DFT results

According to r2SCAN, RbEuO2 (space group R-3m) has a magnetic moment per atom of 1.5 μ_B/atom.
At the HSE12 level, Co<sub>3</sub>Fe<sub>3</sub>Pd<sub>2</sub>Pt<sub>2</sub> (space group Pmn2<sub>1</sub>) (superlattice period 2 + 2) shows a magnetic moment per atom of 1.7 μ_B/atom.
At the r2SCAN level, HfTi<sub>2</sub>CrC<sub>4</sub> (space group Cm) shows a magnetic moment per atom of 0.2 μ_B/atom.
According to LDA+U, ZnMnSr<sub>2</sub>O<sub>2</sub>S<sub>2</sub> (space group P3m1) has a magnetic moment per atom of 0.6 μ_B/atom.
At the optPBE-vdW level, Cd<sub>3</sub>Zn<sub>3</sub>Co<sub>2</sub>Mg<sub>4</sub> (space group R-3m) (superlattice period 1 + 1) shows a magnetic moment per atom of 0.1 μ_B/atom.
At the r2SCAN level, Zn<sub>3</sub>GaTi<sub>2</sub> (space group R-3m) shows a magnetic moment per atom of 0.4 μ_B/atom.
According to LAK, ZnFeZr<sub>2</sub> (space group P4/mmm) has a magnetic moment per atom of 0.1 μ_B/atom.
According to HSE12, PtPdTm<sub>2</sub>Sb<sub>2</sub> (space group P-4m2) (superlattice period 1 + 1) (remark: doubtful: the cells may be in different spin or electronic states, so their differences needn't come from the stated change) has a magnetic moment per atom of 0.7 μ_B/atom.
According to PBEsol, MnFeW2P4 (space group P-6m2) (2 + 2 superlattice) has a magnetic moment per atom of 0.2 μ_B/atom.
According to r2SCAN, Rh4Co2Al3Pt3 (space group Cmmm) (1 + 1 superlattice) has a magnetic moment per atom of 0.4 μ_B/atom.
According to rSCAN, Ni<sub>2</sub>MnTa (space group I4/mmm) has a magnetic moment per atom of 0.7 μ_B/atom.
According to PBEsol, VFeNiPt (space group P4/mmm) (1 + 1 superlattice) (remark: doubtful) has a magnetic moment per atom of 0.2 μ_B/atom.
At the PBEsol level, CuPrO<sub>3</sub> (space group R-3c) shows a magnetic moment per atom of 0.3 μ_B/atom.
According to PBEsol, Cu<sub>3</sub>Pd<sub>2</sub>Ni<sub>2</sub>Mn (space group P4mm) (superlattice period 1 + 1) has a magnetic moment per atom of 0.5 μ_B/atom.
According to GAM, InPdNiCoSb (space group Pmc2<sub>1</sub>) (superlattice period 2 + 2) (remark: doubtful) has a magnetic moment per atom of 0.2 μ_B/atom.
According to HSE06, MnCo2Sn (space group Fm-3m) has a magnetic moment per atom of 1.5 μ_B/atom. In the lab, MnCo2Sn (Fm-3m) shows a saturation moment per atom of 1.27 μB (saturation magnetisation).
According to r2SCAN, Fe2Co4AlGa (space group P4/nmm) (2 + 2 superlattice) has a magnetic moment per atom of 1.3 μ_B/atom.
At the PBEsol level, Mn4Al2InGa (space group P4/mmm) (2 + 2 superlattice) shows a magnetic moment per atom of 1.2 μ_B/atom.
According to PBEsol, LuGdO<sub>3</sub> (space group P-3m1) (superlattice period 2 + 2) has a magnetic moment per atom of 1.4 μ_B/atom.
At the PBEsol level, RuCo (space group Pmma) shows a magnetic moment per atom of 0.3 μ_B/atom.
According to r2SCAN, GdScCu4 (space group Pmna) (2 + 2 superlattice) has a magnetic moment per atom of 1.3 μ_B/atom.
According to MS1, GaMn<sub>2</sub>Zr<sub>2</sub>GeC<sub>2</sub> (space group P3m1) (superlattice period 2 + 2) has a magnetic moment per atom of 0.3 μ_B/atom.
At the r2SCAN level, Mn2C (space group I4/mcm) shows a magnetic moment per atom of 1.1 μ_B/atom.
According to PBEsol, MoY<sub>2</sub>O<sub>2</sub> (space group I4/mmm) has a magnetic moment per atom of 0.8 μ_B/atom.